Simulation summary

## Ti2GeC MAX phase (space group P63/mmc)
r²SCAN+rVV10 results
a: 3.077 Å
unit-cell parameter c: 12.884 Å
measured: a = 3.07, c = 12.93 Å (MAX phase)

## γ-indium monoselenide
revPBE+D3 results
a: 4.022 Å
unit-cell parameter c: 24.565 Å
measured: a = 4.002, c = 24.961 Å (gamma polytype, rhombohedral, X-ray diffraction)

## B2 IrLu
OFR2 results
a: 3.319 Å
measured: a = 3.33 Å (CsCl type)

## α-beryllium chloride (space group Ibam, #72)
HSE06 results
a: 6.053 Å
b-axis lattice constant: 11.070 Å
unit-cell parameter c: 5.226 Å
measured: a = 5.285, b = 9.807, c = 5.227 Å (diffraction, on the paper's own axes)

## C15 Co2Nb (space group Fd-3m, #227)
BEEF-vdW results
a: 6.757 Å
measured: a = 6.774 Å (diffraction)

## scheelite-type calcium molybdate
r²SCAN+rVV10 results
a: 5.203 Å
unit-cell parameter c: 11.302 Å
measured: a = 5.227, c = 11.449 Å (scheelite, tetragonal, powder XRD)

## Pb2Pd (space group I4/mcm, #140)
PBE0 results
a: 6.859 Å
unit-cell parameter c: 5.985 Å
measured: a = 6.84, c = 5.82 Å (CuAl2 type (C16))

## L12 CrPt3 (space group Pm-3m)
PBEsol results
a: 3.862 Å
measured: a = 3.874 Å (quoted Cr-Cr distance along the cube edge)

## CdI2-type vanadium dichloride (space group P-3m1, #164)
r2SCAN results
a: 3.579 Å
unit-cell parameter c: 6.109 Å
measured: a = 3.601, c = 5.835 Å (CdI2 type)

## Cr5B3 (space group I4/mcm, #140)
AM05 results
a: 5.379 Å
unit-cell parameter c: 9.842 Å
measured: a = 5.46 Å (Cr5B3 type)

## In2Li2SiSe6 (space group Cc, #9)
BLYP results
a: 13.205 Å
b-axis lattice constant: 7.711 Å
unit-cell parameter c: 13.151 Å
unit cell parameter beta: 109.70 degrees
measured: a = 12.621, b = 7.379, c = 12.58 Å (single crystal, 296 K, single-crystal diffraction, on the paper's own axes)

## defect pyrochlore silver antimonate
PBE results
a: 10.431 Å
measured: a = 10.27 Å (powder X-ray diffraction)

## rubidium carbonate (space group P2_1/c, #14)
LAK results
a: 5.867 Å
b-axis lattice constant: 10.162 Å
unit-cell parameter c: 7.119 Å
unit cell parameter beta: 99.00 degrees

## chalcopyrite cadmium germanium arsenide
BEEF-vdW results
a: 6.107 Å
unit-cell parameter c: 11.540 Å
measured: a = 5.943 Å

## B1 yttrium mononitride
revPBE results
a: 4.931 Å
measured: a = 4.877 Å (NaCl type, 296 K)

## Au2Tm (space group I4/mmm, #139)
AM05 results
a: 3.631 Å
unit-cell parameter c: 8.854 Å
measured: a = 3.648, c = 8.9 Å (MoSi2 type)

## γ-titanium aluminide (space group P4/mmm, #123)
BEEF-vdW results
a: 2.819 Å
unit-cell parameter c: 4.071 Å
measured: TiAl (tetragonal P4/mmm): a = 2.831, c = 4.067 Å (phase in multiphase Ta-doped Ti-Al alloy, XRD Rietveld refinement)

## barium iridate (space group Pm-3m, #221)
vdW-DF-cx results
a: 4.013 Å
measured: a = 4.101 Å (diffraction)

## α-manganese molybdate
optB88-vdW results
a: 10.472 Å
b-axis lattice constant: 9.471 Å
unit-cell parameter c: 7.148 Å
unit cell parameter beta: 106.98 degrees
measured: a = 10.469, b = 9.516, c = 7.143 Å (single crystal, single-crystal X-ray diffraction, on the paper's own axes)

## TiCoSn (space group F-43m)
BLYP results
a: 6.034 Å
measured: a = 6.009 Å (diffraction)

## FeB-type thorium monosilicide
vdW-DF-cx results
a: 7.924 Å
b-axis lattice constant: 4.098 Å
unit-cell parameter c: 5.858 Å
measured: a = 7.88, b = 4.15, c = 5.89 Å (diffraction, on the paper's own axes)

## C15 Pt2Tm
vdW-DF2 results
a: 7.866 Å
measured: a = 7.556 Å (MgCu2 type (C15))

## Ga5Ba4LiSe12 (space group P-42_1c, #114)
vdW-DF2 results
a: 14.173 Å
unit-cell parameter c: 6.738 Å
measured: a = 13.591, c = 6.515 Å (93 K, diffraction)

## orthorhombic lithium gallium sulfide
PBE+D3 results
a: 6.495 Å
b-axis lattice constant: 7.771 Å
unit-cell parameter c: 6.203 Å
measured: a = 6.519, b = 7.872, c = 6.238 Å (diffraction, on the paper's own axes)